Computed values

With LDA, we obtain for TiSi in Fm-3m a B0 of 130 GPa.
With GW (G0W0 from PBE), we obtain for rock-salt NaF (+0.5% (001) biaxial strain) a theoretical direct band gap of 10.51 eV. Measurements on unstrained NaF (Fm-3m) find a band gap of 11.5 eV.
Calculations on tetragonal TiSi₃C₄ in P-4m2, tetragonal (-1% (001) biaxial strain) with PBEsol yield an average volume per atom of 10.8 Å3/atom.
With PBEsol, we obtain for 4H-Ge in P63/mmc a theoretical energy gap of 0.00 eV.